{"compound": "TiHfPb₂O₆", "space_group": "I4/m, #87", "system": "(001)-plane biaxial strain: -2.25%, cell clamped out of plane", "method": "PBE", "strain-induced change in total energy [meV/atom]": 16.81, "average in-plane normal stress (+ tensile, − compressive) [GPa]": -9.129}
{"compound": "Sr₂NaSiI", "space_group": "P4mm, #99", "system": "-1% uniaxial deformation along [001]", "method": "HSE06", "theoretical smallest valence-to-conduction band gap at the same k-point [eV]": 0.304}
{"compound": "alpha-SrSi₂", "system": "(001) in-plane biaxial strain of +2.25%", "method": "r2SCAN", "strain-induced change in total energy [meV/atom]": 6.141, "average in-plane normal stress (+ tensile, − compressive) [GPa]": 1.877}
{"compound": "O3-CrKS₂", "system": "(0001) in-plane biaxial strain of -2.4%", "method": "r2SCAN", "largest atomic spin magnetic moment [μ_B]": 3.057, "strain-induced change in total energy [meV/atom]": 10.66, "average in-plane normal stress (+ tensile, − compressive) [GPa]": -3.537, "measured": "unstrained CrKS2 (R-3m): ordered moment = 3.04 μB (powder, for Cr, neutron diffraction)"}